Computed values

* AgCu5P (P4/mmm), +1.2% biaxial strain in the (100) plane: DFT-PBEsol V/N 13.2 Å3/atom
* orthorhombic Hf₄C₃S (Cmmm): rMS-RPBEl V/N 13.6 Å3/atom
* HfZrMoTiO8 (P222): DFT-HSE06 V/N 10.5 Å3/atom
* orthorhombic Ge₃SiC (Ima2): PET-OMAD-S (machine-learned potential) V/N 17.5 Å3/atom
* orthorhombic Au₂CuAgIn₄Te₈ (Amm2), +1% (001) biaxial strain: N12 V/N 32.6 Å3/atom
* rhombohedral Ba₂PtCu (R3m), -1.5% (0001) biaxial strain: PET-OMat-S (machine-learned potential) V/N 36.7 Å3/atom
* Co7Ag (Fmm2), +2% biaxial strain in the (001) plane: MACE-MPA-0 (machine-learned potential) V/N 12.1 Å3/atom
* cubic SrCr₇O₁₂ (Im-3): DFT-PBEsol V/N 9.8 Å3/atom
* tetragonal K₂TeI₂Br₂ (P4₂/mnm): PET-OMAD-S (machine-learned potential) V/N 38.2 Å3/atom
* tetragonal ordered In₀.₂₅Al₀.₇₅P (P-4m2): DFT-r2SCAN V/N 21.7 Å3/atom
* monoclinic In₂Si₂O₇ (C2/m), +1.6% uniaxial strain parallel to [001]: DFT-PBEsol V/N 12.1 Å3/atom [experimental value: unstrained In2Si2O7 (C2/m): volume = 11.89 Å³/atom (300 K, diffraction)]
* monoclinic FeCu₂ (P2₁/m): DFT-PBEsol (remark: not the ground state) V/N 11.4 Å3/atom
* Pd8Sn3 (C2/m), +4.5% uniaxial strain along [100]: DFT-PBEsol V/N 16.0 Å3/atom
* cubic Cs₂AgRhCl₆ (Fm-3m): DFT-PBEsol V/N 25.1 Å3/atom
* triclinic C₁₂H₁₀Cl₂HgN₂O₄ (P-1), at a pressure of 1 GPa: r2SCAN+D3(BJ) V/N 10.4 Å3/atom [experimental value: C12H10Cl2HgN2O4 (P-1) at ambient pressure: volume = 11.63 Å³/atom (298 K, diffraction)]
* monoclinic ZrRu₃Ge₂Si₂ (Pm): MACE-MPA-0 (machine-learned potential) V/N 15.0 Å3/atom